Calculations on LiPtAsS2 [P21] with HSE06 yield a calculated E_g of 2.44 eV.

Calculations on Ac2TiO5 (actinium titanium oxide) [No. 14] with r2SCAN yield a calculated E_g of 4.02 eV.

Calculations on MoTeSe [No. 58] with HSE06 yield a calculated E_g of 1.23 eV.

Calculations on scheelite-type LuVO4 [I41/a] with HSE06 yield a calculated E_g of 4.18 eV. In the lab, LuVO4 (I41/amd) shows a band gap of 3.76 eV (optical absorption).